We ran HSE on Sc2ZnAl3 (R-3m) (-0.75% biaxial strain in the (0001) plane) (remark: without LO-TO splitting) and found that its top optical phonon is 453 cm⁻¹.

Experiment gives unstrained MgO (rocksalt, Fm-3m) a highest zone-centre phonon of 401 cm⁻¹ (powder, IR absorption). We ran GGA-PBEsol on magnesium oxide (MgO) (P4_2/mnm) (-1% strain applied along the [110] axis) (remark: without LO-TO splitting) and found that its top optical phonon is 607 cm⁻¹.

We ran r2SCAN+D3(BJ) on ZrSHCl (R3m) (-1.2% strain applied along the [1-100] axis) (remark: without LO-TO splitting) and found that its top optical phonon is 1392 cm⁻¹.

When PtAg2CuAl4 (P3m1) is calculated with HSE (remark: without LO-TO splitting), the top optical phonon is 345 cm⁻¹.

We ran r²SCAN on Mg5S3Se2 (Cm) (biaxially strained by -1.2% in the (001) plane) (remark: without LO-TO splitting) and found that its top optical phonon is 374 cm⁻¹.

When fluorite-type Al2Au (biaxially strained by -1.5% in the (111) plane) is calculated with HSE (remark: without LO-TO splitting), the top optical phonon is 267 cm⁻¹.

When Hg4SSeTe2 (P3m1) is calculated with Stillinger-Weber (force field) (remark: without LO-TO splitting), the top optical phonon is 324 cm⁻¹.

We ran HSE on the Hf-Co-Cu compound HfCo2Cu (P4/mmm) (constrained to the HfRh2Cu lattice) (remark: doubtful; without LO-TO splitting) and found that its top optical phonon is 223 cm⁻¹.

When Sn2ZrS5Se (P3m1) is calculated with r2SCAN+D3(BJ) (remark: without LO-TO splitting), the top optical phonon is 354 cm⁻¹.

We ran GGA-PBEsol on scandium copper sulfide (ScCuS2) (R-3m) (remark: without LO-TO splitting) and found that its top optical phonon is 443 cm⁻¹.

When the Ru-Ni-Ag compound Ru2Ni3Ag (P4/mmm) is calculated with HSE (remark: without LO-TO splitting), the top optical phonon is 257 cm⁻¹.

When the Zr-Ag-Al compound Zr2AgAl (P4/mmm) is calculated with GGA-PBEsol (remark: without LO-TO splitting), the top optical phonon is 302 cm⁻¹.

Experiment gives HgS (F-43m) a highest zone-centre phonon of 177 cm⁻¹ (film, optical spectra). We ran PBEsol+D3 on β-HgS (-1% strain applied along the [001] axis) (remark: doubtful: the differences between the cells may be largely numerical noise or rounding; without LO-TO splitting) and found that its top optical phonon is 218 cm⁻¹.

When Zn2Mg2STe3 (Pmm2) (+3% strain applied along the [100] axis) is calculated with r²SCAN (remark: without LO-TO splitting), the top optical phonon is 339 cm⁻¹.

When CoCrO3 (R-3) is calculated with MACE-MPA-0 (machine-learned potential) (remark: without LO-TO splitting), the top optical phonon is 632 cm⁻¹.

We ran PET-OMAD-S+D3(BJ) (machine-learned potential) on Zn2Cd3STe4 (R3m) (remark: without LO-TO splitting) and found that its top optical phonon is 309 cm⁻¹.

When rubidium zinc phosphide (RbZnP) (P6_3/mmc) is calculated with GGA-PBEsol (remark: without LO-TO splitting), the top optical phonon is 319 cm⁻¹.

We ran GGA-PBEsol on zirconium molybdenum carbide (ZrMo5C6) (P4/mmm) (remark: without LO-TO splitting) and found that its top optical phonon is 670 cm⁻¹.

We ran GGA-PBEsol on Cu3AsS4 (Pmn2_1) (remark: without LO-TO splitting) and found that its top optical phonon is 344 cm⁻¹.

We ran GGA-PBEsol on indium gallium aluminum arsenide (In2GaAlAs4) (Cm) (remark: without LO-TO splitting) and found that its top optical phonon is 343 cm⁻¹.

We ran MACE-MPA-0 (machine-learned potential) on Ga5N2As3 (R3m) (6 GPa) (remark: without LO-TO splitting) and found that its top optical phonon is 580 cm⁻¹.

We ran GGA-PBEsol on the Mg-Zr-Rh-Cu compound MgZrRhCu (F-43m) (remark: without LO-TO splitting) and found that its top optical phonon is 283 cm⁻¹.

We ran GGA-PBEsol on the La-Pt-Au compound La2PtAu (R-3m) (remark: without LO-TO splitting) and found that its top optical phonon is 138 cm⁻¹.

When beta-ZrBaP2O8 is calculated with LDA (remark: without LO-TO splitting), the top optical phonon is 1206 cm⁻¹.